First-principles data

Mn2Co3Pt3 in #25 | PET-OMat-S (machine-learned potential) (remark: without LO-TO splitting) | maximum zone-center phonon frequency (no LO-TO splitting): 248 cm⁻¹
Ag5Cl3I2 in Immm | DFT-PBEsol | computed bandgap energy: 0.6 eV
wurtzite MgO, 6 GPa | SCAN | atomic volume: 11 Å^3/atom; vs expt.: MgO (Fm-3m) at ambient pressure: volume 9.34 Å³/atom (296 K, diffraction)
hcp Ni in P63/mmc, no spin | DFT-PBEsol (remark: doubtful) | electronic density of states near the Fermi level (within about 0.4 eV): 2.241 states/eV per atom
Mn3Pt in P63/mmc, +4.5% uniaxial strain along [1-100], other dimensions held | DFT-r2SCAN (remark: doubtful: it includes the strain energy of another functional's geometry) | energy relative to the unstrained structure: -0.372 meV per atom
TiV3O6 in #146 | DFT-r2SCAN | total magnetic moment per atom: 0.1 Bohr magnetons per atom
Sn3CdHgSe5 in #8 | DFT-PBE | computed bandgap energy: 0.0 eV
W2Mo5 in #12, under uniaxial strain of -1.5% in the [001] direction | optB88-vdW | electronic density of states near the Fermi level (within about 0.2 eV): 0.578 states/eV per atom
cubic SrZrO3 in #221 | HSE06@PBE | computed bandgap energy: 5.2 eV
wurtzite SiC, biaxially strained by -0.75% in the (0001) plane | EDIP (force field) (remark: without LO-TO splitting) | maximum zone-center phonon frequency (no LO-TO splitting): 1104 cm⁻¹; vs expt.: unstrained SiC (3-layer polytype, F-43m): highest zone-centre phonon 795 cm⁻¹ (Raman)
Si2GeO6 in C222, at 20 GPa | DFT (LDA) | CBM effective mass: 0.53 m₀
WMoSSe3 in P3m1, -1.5% biaxial strain in the (0001) plane | PBE+D3(BJ) | (0001) out-of-plane strain: 0.581 %
Au4InSb in #146 | DFT-PBEsol | calculated density: 14.39 g/cm³ | average distance from each atom to its closest neighbor: 2.817 Å | lattice parameter along the a axis: 5.541 Å | lattice parameter c: 13.34 Å | mean bond length between the Sb site and its 16 nearest neighbours: 3.276 Å
B4P2AsSb in Cm | GFN1-xTB (tight binding) (remark: without LO-TO splitting) | maximum zone-center phonon frequency (no LO-TO splitting): 764 cm⁻¹
K2TaVO6 in #38, biaxially strained by -2.25% in the (001) plane | PET-OMAD-S (machine-learned potential) | atomic volume: 12 Å^3/atom
Fe2CoPd in P4/mmm, -4.5% biaxial strain in the (001) plane | RPBE | total magnetic moment per atom: 1.9 Bohr magnetons per atom
MgCdZn2Te4 in Pm | PET-OMAD-S (machine-learned potential) (remark: without LO-TO splitting) | maximum zone-center phonon frequency (no LO-TO splitting): 261 cm⁻¹
cubic ScN | DFT (LDA) (remark: without LO-TO splitting) | maximum zone-center phonon frequency (no LO-TO splitting): 314 cm⁻¹; vs expt.: ScN (Fm-3m): highest zone-centre phonon 340.7 cm⁻¹ (film, spectroscopic ellipsometry)
theta-Ni2Si | DFT-PBE (remark: doubtful: the average over energy may be far from the value at the Fermi level itself, and can even change the other way) | electronic density of states near the Fermi level (within about 0.2 eV): 0.555 states/eV per atom
NaAlSi in #129 | DFT-PBE | electronic density of states near the Fermi level (within about 0.2 eV): 0.137 states/eV per atom
Cd5MnS5Se in P3m1, at 0.5 GPa | MACE-MPA-0 (machine-learned potential) | atomic volume: 26 Å^3/atom
NbCrN2 in P4/mmm, -3% uniaxial strain along [100] | DFT-PBEsol | lattice parameter c: 4.236 Å | calculated density: 7.539 g/cm³ | average distance from each atom to its closest neighbor: 2.118 Å | minimum first-shell distance around Nb: 2.118 Å | distance from Nb to its farthest first-shell neighbor: 2.121 Å | average lateral strain: 0.810 %
AsCuS2 in #156 | WC | c13: 67.70 GPa | c33: 148.8 GPa | c44: 26.38 GPa | Hill-averaged Poisson ratio: 0.338 | longitudinal acoustic velocity (polycrystalline average): 5.393 km/s | S-wave velocity of the polycrystalline material: 2.665 km/s
PbZn4Se5 in #139 | DFT-PBE | electronic density of states near the Fermi level (within about 0.2 eV): 0.189 states/eV per atom
LiEuPdSi2 in #129 | PBE+U | atomic volume: 19 Å^3/atom
Cs2Tl2Br3Cl3 in Fmm2, -1.6% uniaxial strain along [010] | r²SCAN0 | computed direct gap Eg,dir: 2.788 eV
Sn2GaTaO6 in #123 | DFT-PBE (remark: doubtful) | hole eff. mass (directional harmonic avg.): 0.405 m₀
W2MnFe in P4/mmm, on the lattice of V2MnFe | DFT-PBE (remark: doubtful) | mean Fermi speed: 2.929 10⁵ m/s
NbSi3C2Ge2 in #38 | GFN1-xTB (tight binding) (remark: doubtful: it relaxed to a cell whose proportions differ from the given one's by over 8%) | atomic volume: 16 Å^3/atom
NiAs-type MoN in P63/mmc, at 2.5 GPa | optB86b-vdW | atomic volume: 10 Å^3/atom; vs expt.: MoN (P63mc) at ambient pressure: volume 10.01 Å³/atom (diffraction)
Pr2NiTiO6 in #225, 12 GPa | MACE-MPA-0 (machine-learned potential) | atomic volume: 11 Å^3/atom
CdZnTeSe in R3m, +3.6% shear strain between [1-100] and [0001] | DFT-PBEsol | hole eff. mass (directional harmonic avg.): 0.160 m₀ | energy relative to the unstrained structure: 1.807 meV per atom | shearing stress: 0.576 GPa